According to MACE-MPA-0 (machine-learned potential), Pt₁₀PbGe [#2] (remark: without LO-TO splitting) has a maximum zone-center phonon frequency (no LO-TO splitting) of 214 1/cm.
At the PET-OMat-S (machine-learned potential) level, Mg₂CdSe₂Te [#36] (remark: without LO-TO splitting) shows a maximum zone-center phonon frequency (no LO-TO splitting) of 280 1/cm.
At the r2SCAN meta-GGA level, CrB-type niobium monoboride (+4.5% biaxial strain in the (010) plane) (remark: without LO-TO splitting) shows a maximum zone-center phonon frequency (no LO-TO splitting) of 528 1/cm.
According to bond-order (force field), CdSe [P42/mnm] (remark: without LO-TO splitting) has a maximum zone-center phonon frequency (no LO-TO splitting) of 242 1/cm.
At the r2SCAN meta-GGA level, ZrMoSi4C6 [Pmm2] (remark: without LO-TO splitting) shows a maximum zone-center phonon frequency (no LO-TO splitting) of 862 1/cm.
According to HISS, FeSb₂ (iron diantimonide) [#140] (remark: without LO-TO splitting) has a maximum zone-center phonon frequency (no LO-TO splitting) of 157 1/cm. In the lab, FeSb2 (orthorhombic Pnnm) shows a highest zone-centre phonon of 269.1 cm⁻¹ (single crystal, 295 K, infrared reflectance).
At the r2SCAN meta-GGA level, CoIn₂ [#140] (remark: doubtful; without LO-TO splitting) shows a maximum zone-center phonon frequency (no LO-TO splitting) of 237 1/cm.
At the r2SCAN meta-GGA level, KYRuH₆ [#216] (remark: without LO-TO splitting) shows a maximum zone-center phonon frequency (no LO-TO splitting) of 1824 1/cm.
At the PET-MAD-S 1.6 (machine-learned potential) level, In₅C₃N [#186] (remark: without LO-TO splitting) shows a maximum zone-center phonon frequency (no LO-TO splitting) of 601 1/cm.
According to r2SCAN meta-GGA, HfSnO₄ [#65] (remark: without LO-TO splitting) has a maximum zone-center phonon frequency (no LO-TO splitting) of 785 1/cm.
According to SevenNet-0 (machine-learned potential), ScAuTe₂ [#166] (remark: without LO-TO splitting) has a maximum zone-center phonon frequency (no LO-TO splitting) of 198 1/cm.
According to MACE-MPA-0+D3(BJ) (machine-learned potential), Zr2TiS3H3I3 [Cm] (on the lattice of Zr2TiS3H3Br3) (remark: without LO-TO splitting) has a maximum zone-center phonon frequency (no LO-TO splitting) of 1103 1/cm.
At the DFT (PBEsol) level, PbSnSSe [#160] (at 1.5 GPa) (remark: without LO-TO splitting) shows a maximum zone-center phonon frequency (no LO-TO splitting) of 231 1/cm.
According to DFT (PBEsol), β-barium hexafluorozirconate (+3% biaxial strain in the (001) plane) (remark: without LO-TO splitting) has a maximum zone-center phonon frequency (no LO-TO splitting) of 544 1/cm.
At the r2SCAN meta-GGA level, CaZrO₃ (calcium zirconate) [#167] (remark: without LO-TO splitting) shows a maximum zone-center phonon frequency (no LO-TO splitting) of 793 1/cm.
At the MACE-MPA-0 (machine-learned potential) level, CoPdAgIn [#47] (on the lattice of PtPdAgIn) (remark: without LO-TO splitting) shows a maximum zone-center phonon frequency (no LO-TO splitting) of 153 1/cm.
At the HSE06 hybrid DFT level, Ti2RhPtGa2 [P-6m2] (+0.8% biaxial strain in the (0001) plane) (remark: without LO-TO splitting) shows a maximum zone-center phonon frequency (no LO-TO splitting) of 308 1/cm.
At the MACE-MPA-0 (machine-learned potential) level, MgPb₅ZnTe₇ [#160] (on the lattice of MgCd5ZnTe7) (remark: without LO-TO splitting) shows a maximum zone-center phonon frequency (no LO-TO splitting) of 253 1/cm.
At the DFT (PBEsol) level, TaSiC₂ [#160] (remark: without LO-TO splitting) shows a maximum zone-center phonon frequency (no LO-TO splitting) of 721 1/cm.
According to DFT (PBEsol), Ti3Sn [Pm-3m] (+0.5% uniaxial strain along [111]) (remark: without LO-TO splitting) has a maximum zone-center phonon frequency (no LO-TO splitting) of 248 1/cm.
At the rev-vdW-DF2 level, CeSnO4 [P4/mmm] (-1.5% biaxial strain in the (001) plane) (remark: without LO-TO splitting) shows a maximum zone-center phonon frequency (no LO-TO splitting) of 576 1/cm.
According to HSE06 hybrid DFT, white tin (tin) (remark: without LO-TO splitting) has a maximum zone-center phonon frequency (no LO-TO splitting) of 127 1/cm. Experiment gives it a highest zone-centre phonon of 132.5 cm⁻¹ (β-Sn, Γ5 mode, neutron scattering).
According to DFT (PBEsol), TiRh₂Ga [#139] (remark: without LO-TO splitting) has a maximum zone-center phonon frequency (no LO-TO splitting) of 253 1/cm.
At the r2SCAN meta-GGA level, NbGe₂ (niobium digermanide) [#70] (remark: without LO-TO splitting) shows a maximum zone-center phonon frequency (no LO-TO splitting) of 277 1/cm.